Calculations on LiPd6Cd (P4/mmm) with r²SCAN yield a calculated bandgap energy of 0.00 eV.
As measured, bulk Lu2Si2O7 (C2/m) has an optical gap of 7.15 eV (10 K, exciton peak in synchrotron VUV luminescence excitation). With r²SCAN, we obtain for the (110) surface of Lu2Si2O7 (C2/m) (5.3 Å film) a calculated bandgap energy of 4.12 eV.
With HSE06@PBE, we obtain for the Y(Zr) defect in ordered Zr0.5Hf0.5O2 (P2_1/m) (1 out of 4) a calculated widest DOS gap near the Fermi level EF of 5.143 eV, a calculated energy separation between the highest filled and lowest empty states of 0.997 eV, a total spin moment ms of the cell of 1 Bohr magnetons and a largest on-site spin moment of 0.264 Bohr magnetons.
Calculations on a (001)-oriented surface of ZrGeO4 (I4_1/a) (t_film = 8.0 Å) with HSE06@PBE yield a calculated bandgap energy of 5.49 eV.
With MACE-MPA-0 (machine-learned potential), we obtain for the Ta(Nb)⁰ defect (site 3 of 3) in ordered Ta0.5Nb0.5N (P-6) (36-atom supercell, referenced to the pure elements) a ΔEf of -0.22 eV.
With GGA-PBE, we obtain for the V(Si)⁰ defect in a sheet of Pb3SiC2 (24-atom simulation cell) (remark: doubtful) a work function of 4.51 eV.
With MACE-MPA-0 (machine-learned potential), we obtain for HfZr3NbN5 (Imm2) an E_form of -1.62 eV per atom.
Calculations on a (100)-oriented surface of CdZn2S2Se (Imm2) (t_film = 5.9 Å) with GGA-PBEsol yield an electron affinity of 3.87 eV.
Calculations on a 2D sheet of TeI with HSE03 yield an E_vac − E_VBM of 5.93 eV.
Calculations on ordered Al0.75In0.25 (Pm-3m) with r²SCAN yield an E_form of 0.18 eV per atom.
With MACE-MPA-0 (machine-learned potential), we obtain for the Cu(i)⁰ defect in Zr3Si3N8 (R3) (28-atom supercell, referenced to the pure elements) a ΔEf of 1.58 eV.
Calculations on the (11-20) surface of HgZnSe2 (R3m) (4.1 Å film) with r²SCAN yield a γ_surf of 0.20 J m-2.
With r²SCAN, we obtain for a (010)-oriented surface of ordered PdSi0.5Ge0.5 (Pmc2_1) (t_film = 18.5 Å) a mean density of states in a window of roughly ±0.2 eV centred on EF of 0.351 states/eV per atom.
Calculations on the V(Ti)⁰ defect in TiSiO4 (C2/m) (36-atom simulation cell) with r²SCAN yield a total spin moment ms of the cell of 2 Bohr magnetons and a largest on-site spin moment of 0.859 Bohr magnetons.
In the lab, BaSrTi2O6 (alloy, Pm-3m) shows a band gap of 3.46 eV (film, optical absorption edge). Calculations on the V(O)⁰ defect (site 3 of 4) in BaSrTi2O6 (Pm) (30-atom simulation cell) with GGA-PBEsol (remark: doubtful: the moment doesn't fit the electron count, so bands are partly filled on this k-mesh) yield a calculated widest DOS gap near the Fermi level EF of 1.979 eV and a calculated energy separation between the highest filled and lowest empty states of 0.000 eV.
With rev-vdW-DF2, we obtain for ordered In0.5Ga0.5S (R3m) an electron effective mass m* of 0.14 mₑ.
With r²SCAN, we obtain for BaSrBiSb5 (P4/mmm) (remark: doubtful: it includes the strain energy of another functional's geometry) an E_form of -0.43 eV per atom.
With GGA-PBEsol, we obtain for the (11-20) surface of In2GaPAs2 (P3m1) (8.3 Å film) an E_vac − E_VBM of 5.04 eV.
Calculations on the (110) surface of B2 ScRh (Pm-3m) (11.3 Å film) with SCAN (remark: doubtful: it includes the strain energy of another functional's geometry) yield a γ_surf of 1.79 J m-2.
Calculations on Ta2NbSi6 (C222) with GGA-PBE yield a mean density of states in a window of roughly ±0.4 eV centred on EF of 0.308 states/eV per atom and an E_mix (ref. TaSi2 and NbSi2, both P6222) of -1.331 meV per atom.
Calculations on a (001)-oriented surface of pyrite-type RuTe2 (t_film = 6.4 Å) with GGA-PBEsol yield an electron affinity of 4.49 eV.
Calculations on a 2D sheet of ordered In0.5Ga0.5Se (P-3m1) (number of layers: 2) with HSE06@PBE yield an electron affinity of 4.11 eV.
Calculations on a neutral H interstitial in HfZr7N8 (C2/m) (32-atom cell, from the pure elements) with GGA-PBE yield a ΔEf of 1.38 eV.
When GaAs0.25P0.75 (alloy, F-43m) is measured, the band gap is 2.12 eV (300 K, indirect, single-crystal epitaxial film, optical measurement). Calculations on ordered GaAs0.25P0.75 (P-43m) with GW (G0W0 from PBEsol) yield a calculated bandgap energy of 1.76 eV.